DFT results

Task: estimate the r2SCAN result for GeSi4 [Imm2].
Answer: lowest optical phonon frequency at Γ (imaginary shown as negative) 96.83 cm-1, κ<sub>l</sub>,avg (300 K) 59.23 W/(m K) and Tr(κ<sub>L</sub>)/3 at room temperature with zero isotopic mass variance 64.62 W/(m K)
Measurements on Si0.8Ge0.2 (alloy, Fd-3m) find a thermal conductivity of 9 W/(m K) (298 K, bulk alloy, approximate).

Q: What does HSE06 give for KNa2BiBr6 [R3] (+0.8% biaxial strain in the (0001) plane)?
A: The strain along the (0001) plane normal is -0.837 %.

Task: estimate the LDA result for Rb<sub>2</sub>S<sub>2</sub>ScSe<sub>2</sub>Y [No. 10].
Answer: mixing enthalpy with respect to P2/m Rb<sub>2</sub>YScSe<sub>4</sub> and P2/m Rb<sub>2</sub>YScS<sub>4</sub> 5.085 meV per atom

Q: What does HSE06 give for Nb3Ru [Fm-3m] (at 15 GPa)?
A: The calculated band-gap energy is 0.00 eV.

Q: What does HSE06 give for GeHfS [No. 129]?
A: The volume per atom is 17.3 A^3/atom.
In the lab, it shows a volume of 17.25 Å³/atom (diffraction).

Task: estimate the mBEEF result for BaLa<sub>2</sub>O<sub>6</sub>Zr [No. 146] (remark: doubtful).
Answer: average electron effective mass 2.82 m0

Task: estimate the r2SCAN result for AsBrCaMg [No. 129].
Answer: enthalpy of formation -1.38 eV atom⁻¹

Q: What does PBEsol give for Ba<sub>2</sub>CuGe<sub>2</sub>Zn [No. 187]?
A: The enthalpy of formation is -0.44 eV atom⁻¹.

Task: estimate the rigid-ion Morse (force field) result for O<sub>3</sub>SrZn<sub>2</sub> [No. 71].
Answer: bulk modulus K 125 GPa

Task: estimate the r2SCAN result for SrAgSCl [P4/nmm] (-1.2% uniaxial strain along [001]).
Answer: total (electronic + ionic) dielectric constant 28.6

Q: What does HSE06 give for I<sub>2</sub>O<sub>2</sub>Pb<sub>2</sub>Zn [No. 12]?
A: The calculated min. direct gap is 3.233 eV.

Task: estimate the PBEsol result for GaP<sub>4</sub>Tl<sub>3</sub> [No. 6].
Answer: calculated band-gap energy 0.00 eV

Task: estimate the PET-OMAD-S (machine-learned potential) result for GaO<sub>7</sub>Si<sub>2</sub>Y [No. 5].
Answer: volume per atom 11.4 A^3/atom

Task: estimate the r²SCAN+SOC result for Cd<sub>2</sub>Pb<sub>4</sub>Se<sub>5</sub>Te [No. 164] (remark: doubtful: the gap is so narrow that the bands may be inverted).
Answer: m<sub>h</sub>* (harmonic average over directions) 0.126 m0

Task: estimate the PET-OMat-S (machine-learned potential) result for Co<sub>3</sub>PtSi<sub>4</sub> [No. 146].
Answer: second-order elastic constant C<sub>44</sub> 70.97 GPa, Poisson's ratio (Voigt–Reuss–Hill average) 0.337, longitudinal acoustic velocity (polycrystalline average) 6.008 km/s, aggregate shear-wave velocity V<sub>S</sub> 2.978 km/s and Debye temperature from elastic constants 437.0 K

Q: What does HLE16 give for CaCu<sub>2</sub>SiTe<sub>4</sub> [No. 121]?
A: The m<sub>h</sub>* (harmonic average over directions) is 0.891 m0.

Q: What does SCAN+rVV10 give for CsAuF6 [R-3m] (-0.5% biaxial strain in the (0001) plane)?
A: The energy relative to the unstrained structure is 0.480 meV per atom and the avg. in-plane stress (+ = tension) is -0.322 GPa.

Task: estimate the HSE06 result for Si<sub>7</sub>Sn [No. 115].
Answer: calculated band-gap energy 0.86 eV

Task: estimate the r2SCAN result for Rb2KTcO4 [I-4] (at 10 GPa).
Answer: lattice parameter a 6.221 Å, cell length c 6.768 Å, ρ 4.715 g/cm^3, mean NN distance 2.100 Å, minimum distance from Rb to its nearest neighbors 2.611 Å and longest Rb bond length in the first coordination shell 2.728 Å

Task: estimate the PET-OMAD-S (machine-learned potential) result for NiCu4 [I4/m] (-1.2% biaxial strain in the (001) plane).
Answer: volume per atom 11.0 A^3/atom

Task: estimate the TM result for AgMg<sub>4</sub>Zr [No. 123].
Answer: enthalpy of formation -0.05 eV atom⁻¹

Task: estimate the LDA result for Rb2NaGaI4 [P2/m].
Answer: calculated band-gap energy 2.74 eV

Task: estimate the LDA (VWN) result for PdSnSe3 [C2/m].
Answer: calculated band-gap energy 0.48 eV

Task: estimate the r2SCAN result for AlBP2 [R3m] (+1.2% shear strain between [1-100] and [0001]).
Answer: mean NN distance 2.082 Å, minimum distance from B to its nearest neighbors 1.972 Å and longest B bond length in the first coordination shell 2.133 Å

Task: estimate the HSE06 result for As<sub>2</sub>B<sub>3</sub>Sb [No. 119] (external pressure of 5 GPa).
Answer: calculated band-gap energy 1.45 eV

Task: estimate the SevenNet-l3i5 (machine-learned potential) result for NaO<sub>4</sub>RbSe [No. 82].
Answer: enthalpy of formation -1.36 eV atom⁻¹

Q: What does WC give for half-Heusler RuTeZr (+2.4% axial strain along [111] at fixed cross-section)?
A: The energy relative to the unstrained structure is 8.671 meV per atom and the uniaxial stress (+ tensile, − compressive) is 5.289 GPa.

Q: What does PBEsol give for As<sub>2</sub>BaCu<sub>2</sub> [No. 129]?
A: The ρ is 7.186 g/cm^3, the mean NN distance is 2.666 Å, the lattice parameter a is 4.378 Å, the cell length c is 9.990 Å and the average first-shell bond length around the As site is 2.514 Å.

Q: What does PBEsol give for Ag<sub>4</sub>GePd<sub>4</sub> [No. 139]?
A: The enthalpy of formation is -0.11 eV atom⁻¹.

Q: What does r2SCAN give for Al<sub>5</sub>As<sub>6</sub>In [No. 21]?
A: The bulk modulus K is 73 GPa.

Task: estimate the r2SCAN result for NbFeNiSi2 [I-4m2] (on the lattice of ZrFeNiSi2) (remark: without LO-TO splitting).
Answer: highest Γ-point phonon frequency 526 cm-1

Task: estimate the HSE06 result for Cr<sub>3</sub>N<sub>4</sub>Ti [No. 221] (remark: not the ground state).
Answer: net spin moment 1.05 Bohr magnetons per atom